Computed values

Sr2ZrTiO6 [Pmm2], at 4 GPa
functional: GGA-PBEsol
remark: doubtful
directionally averaged hole effective mass (harmonic mean): 1.371 mₑ

chromium zirconium hafnium nitride CrZrHfN₃ [#156]
functional: PET-OMat-S (machine-learned potential)
GH: 135.7 GPa
polycrystalline Young's modulus (Hill): 336.5 GPa
C11: 432.8 GPa
C12: 133.5 GPa
C13: 140.5 GPa
C33: 282.5 GPa

rutile-type cobalt difluoride
functional: GGA-PBE
V/N: 12.0 A^3/atom
measured: volume 11.69 Å³/atom (diffraction)

EuGe2-type CaSi2 [P-3m1]
functional: WC
N(E) within ~0.2 eV of EF: 0.197 states/eV per atom
mean Fermi speed: 6.586 10⁵ m/s

NbWMoS6 [Cm], -1% biaxial strain in the (100) plane
functional: optB88-vdW
V/N: 18.6 A^3/atom

strontium titanium niobium oxide Sr₂TiNbO₆ [#123]
functional: GGA-PBE
enthalpy of formation: -3.00 eV/atom

Mg₄S₂SeTe [#74], Imma ordering, 46% unlike pairs
functional: GGA-PBE
enthalpy of formation: -1.22 eV/atom

TaNb2Si3C6 [P3m1]
functional: GGA-PBEsol
enthalpy of formation: -0.01 eV/atom

Ti₄CN₃ [#123], under uniaxial strain of -2% in the [001] direction
functional: GGA-PBE
V/N: 9.6 A^3/atom

ordered ZnS₀.₈₇₅Se₀.₁₂₅ [#156], under biaxial strain of -0.75% in the (0001) plane
functional: MACE-MPA-0 (machine-learned potential)
energy relative to the unstrained structure: 1.054 meV per atom
average in-plane normal stress (+ tensile, − compressive): -1.103 GPa

ordered PbS₀.₅Se₀.₅, free-standing 2D crystal
functional: r²SCAN
calculated lowest direct bandgap: 1.732 eV

β-Si3N4 [P63/m], at 2.5 GPa
functional: r²SCAN
V/N: 10.3 A^3/atom
measured: Si3N4 (P63/m) at ambient pressure: volume 10.39 Å³/atom (150 K, diffraction)

CSi3 [P3m1]
functional: GFN1-xTB (tight binding)
V/N: 16.3 A^3/atom

ZrWN2 [P-6], -1.5% biaxial strain in the (10-10) plane
functional: AM05
V/N: 11.3 A^3/atom

WGeSi₂O₈ [#47]
functional: GGA-PBEsol
V/N: 9.3 A^3/atom

Hg₄SSe₂Te [#156]
functional: GGA-PBE
V/N: 31.6 A^3/atom

selenium (Se) [#152], (0001) biaxial strain, ε∥ = -2.25%, ε⊥ = 0
functional: HSE
calculated lowest direct bandgap: 1.024 eV
measured: unstrained Se (P3221): smallest direct gap 1.95 eV (at an unstated temperature)

barium strontium hafnium oxide BaSrHf₂O₆ [#123], under uniaxial strain of +1.6% in the [100] direction
functional: AM05
energy relative to the unstrained structure: 3.523 meV per atom
axial stress under uniaxial loading (tensile positive): 4.859 GPa

rhombohedral aluminium carbide
functional: WC
directionally averaged hole effective mass (harmonic mean): 0.711 mₑ

strontium hydride fluoride (SrHF) [#216], constrained to the BaHF lattice
functional: GGA-PBEsol
remark: without LO-TO splitting
highest phonon wavenumber at q = 0 (without LO–TO splitting): 634 1/cm

CdF2, sheet, +3% biaxial strain in its plane
functional: r²SCAN
mean normal membrane stress (tension positive): 1.769 N/m

Ti₃TaSi₂Ge₂ [#47], under uniaxial strain of +1.5% in the [010] direction
functional: GGA-PBE
N(E) within ~0.2 eV of EF: 0.625 states/eV per atom
energy relative to the unstrained structure: 1.229 meV per atom
axial stress under uniaxial loading (tensile positive): 1.896 GPa

ScGa5N6 [Cm]
functional: PET-OMAD-S (machine-learned potential)
V/N: 11.8 A^3/atom

copper nickel oxide CuNiO₄, free-standing 2D crystal
functional: PBE+U
total magnetic moment per atom: 0.17 Bohr magnetons per atom